Compound & Symmetry & System & Method & Remark & Formation energy [eV per atom] & measured \\
\hline
GeTiZr & R3m & - & LDA & - & -0.27 & - \\
ScAlN2 & R-3m & - & PET-OMat-S (machine-learned potential) & - & -1.54 & - \\
Hg$_2$Pd & P4/mmm & - & LDA & - & -0.21 & - \\
AuCu I & - & - & LDA & doubtful: it includes the strain energy of another functional's geometry & -0.05 & formation enthalpy -18 kJ/mol (at 320 K, by liquid tin solution calorimetry) \\
Bi$_2$La$_3$Sr & Immm & - & PBEsol & - & -0.68 & - \\
Al$_2$GaPSb$_2$ & Cm & - & PBE & - & -0.27 & - \\
NSc$_3$Y & Pm$\bar{3}$m & - & PET-MAD-S 1.6 (machine-learned potential) & - & -0.68 & - \\
HgSe$_2$TeZn$_2$ & P3m1 & - & PBE & - & -0.47 & - \\
gamma-CuTi & - & - & PBEsol & - & -0.15 & formation enthalpy -19.2 kJ/mol (powder, high-temperature calorimetry) \\
TiMoHfC & P63mc & - & LDA & doubtful: it includes the strain energy of another functional's geometry & -0.31 & - \\
AlCoHfRh & P4mm & - & PBE & - & -0.71 & - \\
CuNiSn$_2$ & P$\bar{3}$m1 & - & r2SCAN & - & -0.11 & - \\
AlBaGa & P$\bar{6}$m2 & - & PET-OMAD-S (machine-learned potential) & - & -0.33 & - \\
Mg3CdTe4 & Cm & - & PBEsol & - & -0.71 & - \\
ordered Mg$_{0.5}$Zn$_{0.5}$Se & P3m1 & - & PBEsol & - & -0.92 & - \\
HfS$_4$Si & I4$_1$/amd & - & PBEsol & - & -1.06 & - \\
smithsonite (CO$_3$Zn) & R$\bar{3}$c & - & RPBE & - & -1.34 & formation enthalpy -194.2 kcal/mol, or -1.684 eV/atom (298 K) \\
LiZnN & F-43m & - & PBEsol & - & -0.36 & formation enthalpy -137 kJ/mol, or -0.475 eV/atom (powder, high-temperature oxide melt drop solution calorimetry) \\
Al$_2$NiRu & P4/mmm & - & PBEsol & - & -0.69 & - \\
ordered Cd$_{0.5}$Zn$_{0.5}$S & R3m & - & PET-MAD-S 1.6 (machine-learned potential) & - & -0.89 & - \\
B$_2$NP & Cm & - & r2SCAN+rVV10 & doubtful: it includes the strain energy of another functional's geometry & -0.40 & - \\
ordered Na$_{0.5}$Li$_{1.5}$O & Pn$\bar{3}$m & - & PBE & - & -1.57 & - \\
Ru2AlSi & P4/mmm & 1 + 1 superlattice & SevenNet-0 (machine-learned potential) & - & -0.73 & - \\
D022 VAl3 & I4/mmm & - & PBEsol & - & -0.29 & formation enthalpy -111 kJ/mol (at 298 K, by calorimetry) \\
ordered Hf$_{0.25}$Ti$_{0.75}$N & Cmmm & - & MACE-MPA-0 (machine-learned potential) & - & -1.77 & - \\
AsNbSi & P4/nmm & - & PBE & - & -0.60 & - \\
O$_2$SnZn & I$\bar{4}$2d & - & AM05 & doubtful: it includes the strain energy of another functional's geometry & -1.09 & - \\
ordered Ta$_{0.4}$Nb$_{0.6}$ & R$\bar{3}$m & - & PET-OMat-S (machine-learned potential) & - & 0.00 & - \\
hexagonal SnTi$_3$ & - & - & r2SCAN & - & -0.33 & - \\
ordered Ta$_{0.5}$Nb$_{0.5}$Ru & P4/mmm & - & r2SCAN & - & -0.33 & - \\
ordered Rb$_{0.25}$Li$_{0.75}$I & Pm$\bar{3}$m & - & PET-OMAD-S (machine-learned potential) & - & -1.25 & - \\
LaNi$_2$P$_2$ & I4/mmm & - & LDA & doubtful: it includes the strain energy of another functional's geometry & -1.04 & - \\